Calculated properties

formula & symmetry & case & experiment & method & remark & result \\
\hline
ordered Ta0.5Nb0.5C & #174 & - & - & DFT-PBEsol & - & crystal density 10.37 g cm⁻³; mean distance to the closest neighbouring atom 2.155 Å; lattice parameter along the a axis 5.246 Å; cell parameter along the c axis 6.005 Å; average C-site bond length (5 nearest neighbors) 2.178 Å \\
Ga2InP3 & #156 & ε_biax = -1.5% in the (0001) plane & - & optB88-vdW & - & average electron effective mass 0.09 mₑ \\
ordered In0.5Ga0.5S & - & 2D sheet, in-plane uniaxial ε = +1.5%, ⊥ shortest lattice translation & - & DFT-PBEsol & - & strain energy Es 1.200 meV atom⁻¹; in-plane uniaxial stress (+ tensile, − compressive) 0.941 N/m \\
Co4FePt3 & I4/mmm & - & - & EAM (force field) & - & bulk modulus K 206 GPa \\
B1 YAs & - & uniaxial strain ∥ [001]: -2.25% & unstrained YAs (Fm-3m): volume 24.21 Å³/atom (diffraction) & DFT-PBEsol & - & volume 23.3 Å^3/atom \\
ordered Zr0.5Hf0.5N & #123 & - & - & DFT-PBE & - & θD^el 556.8 K \\
TaReS2Te2 & Imm2 & - & - & DFT-r2SCAN & - & maximum distance from Ta to its first-shell neighbors 2.399 Å \\
Hg3SSe2 & #119 & - & - & Stillinger-Weber (force field) & - & VRH shear modulus G 20.38 GPa; Young's modulus (Voigt–Reuss–Hill average) 54.59 GPa; stiffness matrix element C11 86.47 GPa; stiffness matrix element C12 37.09 GPa; stiffness matrix element C13 46.37 GPa; stiffness matrix element C33 76.80 GPa \\
ordered Sn0.5Ge0.25Si0.25O2 & #47 & sheared by +1.5% between the [010] and [100] axes & - & DFT-PBEsol & - & hole effective mass (harmonic mean over directions) 1.643 mₑ; strain energy Es 0.957 meV atom⁻¹; shearing stress 1.962 GPa \\
6H-SiC & P63mc & -0.5% uniaxial strain along [11-20] & unstrained SiC (6H, P63mc): hole mass 1 m_e (single overall value) & GFN1-xTB (tight binding) & - & hole effective mass (harmonic mean over directions) 0.887 mₑ; strain energy Es 0.310 meV atom⁻¹; axial stress under uniaxial loading (tensile positive) -1.760 GPa \\
WSe3 & P4/ncc & -1.5% biaxial strain in the (001) plane, other dimensions held & - & r2SCAN+D3(BJ) & - & mean distance to the closest neighbouring atom 2.335 Å; shortest W–neighbor distance in the first coordination shell 2.237 Å; maximum distance from W to its first-shell neighbors 2.433 Å \\
ordered FeS0.25Te0.75 & #38 & - & - & DFT-r2SCAN & - & electronic density of states near the Fermi level (within about 0.2 eV) 0.592 states/eV per atom; electron spin polarization in an energy window around EF 20.68 %; highest spin moment of any atom 2.602 μ_B \\
SrHfFe2Ga10 & Pmmm & - & - & DFT-r2SCAN & - & electronic density of states near the Fermi level (within about 0.4 eV) 0.387 states/eV per atom \\
full-Heusler FeCo2In & - & - & - & DFT-PBEsol & - & lowest zone-centre optic mode frequency (negative when imaginary) 180.1 cm^-1 \\
cubic SrVO3 & #221 & nonmagnetic calculation & - & DFT-PBEsol & doubtful: it includes the strain energy of another functional's geometry & relative energy vs. FM start 0.76 meV per V atom \\
GeCO4 & #5 & at the lattice parameters of SiCO4 & - & HSE06@PBE & - & theoretical bandgap 4.56 eV \\
ordered GeS0.25Se1.75 & - & 2D sheet & - & DFT-r2SCAN & doubtful & electronic density of states near the Fermi level (within about 0.2 eV) 0.102 states/eV per atom \\
SnWS4 & #10 & P = 1 GPa & - & DFT (LDA) & - & volume 19.2 Å^3/atom \\
Ta3SbO10 & #25 & uniaxial [001] strain of +2.4%, laterally clamped & - & optB88-vdW & - & hole effective mass (harmonic mean over directions) 2.193 mₑ \\
TiO2 & #137 & - & TiO2 (P42/mnm): volume 10.39 Å³/atom (300 K, diffraction) & DFT (LDA) & - & volume 9.3 Å^3/atom \\
rhombohedral BaTiO3 & R3m & -1.2% biaxial strain in the (0001) plane & - & rigid-ion Morse (force field) & doubtful & lowest zone-centre optic mode frequency (negative when imaginary) 190.6 cm^-1 \\
TaWCB & #187 & - & - & PET-OMAD-S (machine-learned potential) & without LO-TO splitting & top zone-centre optical mode 714 cm^-1 \\
Al3PAs2 & P3m1 & -1.2% biaxial strain in the (0001) plane & - & DFT-PBEsol & - & volume 21.7 Å^3/atom \\
ordered In0.5Ga0.25Al0.25P & #8 & - & - & DFT-r2SCAN & - & average P-site bond length (4 nearest neighbors) 2.459 Å \\